First-principles data

[r2SCAN meta-GGA] In₅P₂As₃(100) slab [I-4m2, tetragonal], 8.5 Å thick: calculated lowest direct bandgap = 1.278 eV; vs experiment: In5P2As3 (alloy, F-43m): band gap = 0.79 eV (film, 77 K, photoluminescence)
[r2SCAN meta-GGA] ZrCd [P4/nmm]: E_f = -0.1 eV per atom